DFT results

WC run on Th2P2SeS (P4mm), 1 + 1 superlattice finished: theoretical band gap = 0.0 eV
DFT-LDA run on cubic BaCl2 (Fm-3m) finished: volume = 30 Å³ per atom [measured: volume = 32.95 Å³/atom (diffraction)]
LDA (VWN) run on MoVS2Se2 (P3m1) finished: density of states within about 0.4 eV of the Fermi level = 0.417 states/eV per atom, spin polarisation near the Fermi level = -3.40 %, largest spin moment on one atom = 0.177 μB
DFT (PBEsol) run on TaNbC (P3m1) finished: density of states within about 0.4 eV of the Fermi level = 0.390 states/eV per atom
WC run on Zn2STe (P3m1) finished: theoretical band gap = 0.2 eV [measured: ZnS0.5Te0.5 (alloy): band gap = 2.36 eV]
DFT (PBE) run on wurtzite ZnTe (P63mc) finished: hole mass (harmonic mean over directions) = 0.210 m_e [measured: ZnTe (F-43m): hole mass = 0.6 m_e (300 K)]
HSE06 hybrid DFT run on GaSe, 2D form, two layers, turned 180°, Se over a hollow finished: theoretical band gap = 2.5 eV
optB88-vdW run on MoTe2, sheet, two layers, turned 180°, Te over Te finished: electron affinity = 4.0 eV
PET-MAD-S 1.6 (machine-learned potential) run on Al2NP (P3m1) finished: energy of formation = -0.8 eV per atom
RPBE+D3 run on SiGeS4 (Pbcm), 2 + 2 superlattice (remark: doubtful: it includes the strain energy of another functional's geometry) finished: energy of formation = -0.5 eV per atom
PET-MAD-S 1.6+D3(BJ) (machine-learned potential) run on WMoS2TeSe (P3m1), 2 + 2 superlattice finished: volume = 20 Å³ per atom
DFT-LDA run on Sb2SeTe2, sheet, two layers, parallel, Se over Sb (remark: doubtful) finished: electron affinity = 4.4 eV
DFT (PBEsol) run on MgCdO2 (P-4m2) finished: density = 5.027 g/cm³, mean distance to the nearest neighbour = 2.038 Å, lattice constant a = 3.383 Å, lattice constant c = 4.870 Å, mean distance from Cd to its 4 nearest neighbours = 2.192 Å
HSE06 hybrid DFT run on InSbSe2Te, 2D form, two layers, parallel, Te over Se finished: theoretical band gap = 0.1 eV
DFT-LDA run on HfSeTe, sheet, two layers, parallel, Te over Hf finished: density of states within about 0.2 eV of the Fermi level = 0.214 states/eV per atom
HSE06@PBE run on ZrSSe, 2D form, two layers, parallel, S over Se finished: theoretical band gap = 1.4 eV
MACE-MPA-0 (machine-learned potential) run on W2Re (Fmmm) finished: volume = 16 Å³ per atom
SevenNet-l3i5+D3(BJ) (machine-learned potential) run on SnO2, 2D form, two layers, parallel, O over O finished: binding energy of the two layers = 0.149 J/m²
TPSS run on HfZrTi2Ge4 (Pmm2), 1 + 1 superlattice (remark: doubtful: it includes the strain energy of another functional's geometry) finished: energy of formation = -0.6 eV per atom
HSE06@PBE run on HfZrSn2S6Se2 (P3m1), 2 + 2 superlattice finished: theoretical band gap = 1.2 eV
SevenNet-l3i5 (machine-learned potential) run on SnSi3 (Pmn21) finished: energy of formation = 0.1 eV per atom
DFT (PBEsol) run on AlN finished: density = 3.249 g/cm³, mean distance to the nearest neighbour = 1.892 Å, lattice constant a = 3.114 Å, lattice constant c = 4.988 Å, mean distance from Al to its 4 nearest neighbours = 1.895 Å [measured: density = 3.255 g/cm³, a = 3.112, c = 4.98 Å]
DFT (PBE) run on VWSi2C4 (P3m1), 2 + 2 superlattice finished: theoretical band gap = 0.0 eV
DFT (PBEsol) run on CoTe2 (P-3m1) finished: density = 8.081 g/cm³, mean distance to the nearest neighbour = 2.519 Å, lattice constant a = 3.731 Å, lattice constant c = 5.356 Å, mean distance from Co to its 6 nearest neighbours = 2.519 Å [measured: a = 3.791, c = 5.417 Å (powder X-ray diffraction); CoTe2 (marcasite, Pnnm): density = 8 g/cm³ (from X-ray cell)]
PBE+D3(BJ) run on MoS2, 2D form, two layers, parallel, S over a hollow (remark: doubtful) finished: electron affinity = 4.2 eV
PBE+D3(BJ) run on MoWSSe3 (P3m1), 2 + 2 superlattice finished: density = 7.954 g/cm³, mean distance to the nearest neighbour = 2.489 Å, lattice constant a = 3.244 Å, lattice constant c = 25.15 Å, mean distance from W to its 6 nearest neighbours = 2.503 Å, mean distance from Mo to its 6 nearest neighbours = 2.495 Å
HSE06@PBE run on SnBiSbTe4, 2D form, two layers, parallel, Te over a deeper Te finished: theoretical band gap = 0.7 eV
DFT (PBEsol) run on 2H-CuGaO2 (P63/mmc) finished: volume = 11 Å³ per atom [measured: CuGaO2 (R-3m): volume = 11.32 Å³/atom (diffraction)]
DFT-LDA run on Nb2MoWS2Se6 (Pmm2), 1 + 1 superlattice finished: density of states within about 0.4 eV of the Fermi level = 0.453 states/eV per atom
DFT (PBEsol) run on RuPtNi2Si4 (Pm) finished: mean distance from Si to its 6 nearest neighbours = 2.413 Å
DFT (PBE) run on NaLiTa2O6 (R3) finished: volume = 12 Å³ per atom
DFT (PBEsol) run on LaYAl2O6 (R32), 1 + 1 superlattice finished: volume = 10 Å³ per atom